Crystal; Space group; System; experimental value; Method; Remark; Result
intermetallic Cu12AlSn3; #187; -; -; DFT (PBEsol); -; E_f -0.06 eV atom⁻¹
PdTeO3; #12; -; -; rVV10; -; conduction-band effective mass 0.72 m_0
intermetallic MgPt3; #65; -; -; r2SCAN+SOC; -; density of states within about 0.4 eV of the Fermi energy 0.626 states/eV per atom
intermetallic Y2IrNi; #225; calcium atom occupying an yttrium lattice site, 1 in 16; -; DFT (r2SCAN); -; "a 6.790 Å; average bond length at the dopant site (8 nearest neighbors) 3.011 Å; relative change in volume per atom -0.069 %"
CuSO4; P21/m; -; -; HLE17; not the ground state; magnetization M 0.17 μ_B/atom
Rb2CuCl2Br2; #64; -; -; DFT (PBEsol); -; largest local spin magnetic moment μ_spin 0.477 μB
SnSi6 (tin silicide); #8; -; -; HISS; -; "theoretical width of the largest electronic gap close to EF 0.602 eV; theoretical ε(lowest unoccupied) − ε(highest occupied) 0.602 eV"
intermetallic SrRhSn; #129; (100) surface plane, 11.2 Å film; -; HSEsol; -; density of states within about 0.2 eV of the Fermi energy 0.373 states/eV per atom
Au4In2Sb (gold indium antimonide); #166; (10-11) surface plane, 9.4 Å film; -; PET-MAD-S 1.6 (machine-learned potential); -; specific surface energy 0.50 J/m²
ZrIrSb (zirconium iridium antimonide); #111; -; ZrIrSb (F-43m): Debye temperature = 297 K (polycrystal, 97% dense, from elastic constants, from ultrasonic sound speeds); DFT (PBEsol); -; Debye characteristic temperature from elastic data 291.7 K
LaY3HfZr3O14; #166; -; -; SevenNet-0 (machine-learned potential); -; "shear modulus (VRH average) 79.96 GPa; Hill-averaged Young's modulus 205.8 GPa; c11 265.4 GPa; c12 109.2 GPa; c13 109.8 GPa; c33 259.6 GPa"
Li4S3OH4; #6; -; -; AK13; -; hole effective mass mh* harmonically averaged over directions 1.654 m_0
intermetallic Nb6Mo5Al; #12; neutral molybdenum monovacancy (site 2 of 3), 24-atom cell; -; hybrid DFT (HSE06); -; density of states within about 0.4 eV of the Fermi energy 0.564 states/eV per atom
NiAs-type aluminum phosphide; -; (10-10) surface plane, 18.6 Å film; -; hybrid DFT (HSE06); -; density of states within about 0.2 eV of the Fermi energy 0.089 states/eV per atom
AcHO2; #4; (100) surface plane, 17.0 Å film; -; HISS; -; theoretical minimum direct band gap 5.196 eV
Zr5Si2As; #69; neutral arsenic monovacancy, 32-atom cell; -; DFT (r2SCAN); -; density of states within about 0.4 eV of the Fermi energy 0.856 states/eV per atom
MgCdTe2; R3m; (11-20) surface, 6.9 Å film; -; hybrid DFT (HSE06); -; electron affinity 3.24 eV
Sb2Se2S; C2/m; -; -; PET-MAD-S 1.6+D3(BJ) (machine-learned potential); -; volume 26.0 Å³/atom
Mo2V2S3Se5; Pm; Ta substituting for V (site 2 of 2), 1 in 4; -; HSE06+D3(BJ); -; density of states within about 0.4 eV of the Fermi energy 0.337 states/eV per atom
Ti4SnTe8 (titanium tin telluride); #166; neutral titanium monovacancy (site 2 of 2), 26-atom cell, from the pure elements; -; SevenNet-0 (machine-learned potential); -; formation enthalpy 2.44 eV
intermetallic Au7Al5; #12; mercury atom occupying an aluminum lattice site (12-fold site), 1 in 15; -; r2SCAN+D3(BJ)-ATM; -; density of states within about 0.4 eV of the Fermi energy 0.258 states/eV per atom
intermetallic Mg2MnAu9; #123; neutral gold monovacancy (site 2 of 4), 24-atom cell; -; PBEsol+DMFT; doubtful: differences from other cells or methods may come from unequal k-meshes, smearings or other settings; "maximum dynamically screened moment of a d shell in the paramagnetic state 3.842 μB; maximum instantaneous local moment of a d shell 3.904 μB"
Ag3PSe4; P-43n; Si substituting for P, 1 in 4; -; mBEEF; doubtful: it includes the strain energy of another functional's geometry; energy of substitution -1.01 eV
intermetallic Sc3Zn2Ga; #123; -; -; SevenNet-l3i5 (machine-learned potential); -; "c44 34.37 GPa; isotropic Poisson ratio (VRH) 0.351; polycrystalline longitudinal sound velocity 4.576 km s⁻¹; shear sound speed (polycrystalline) 2.190 km s⁻¹; Debye characteristic temperature from elastic data 275.9 K"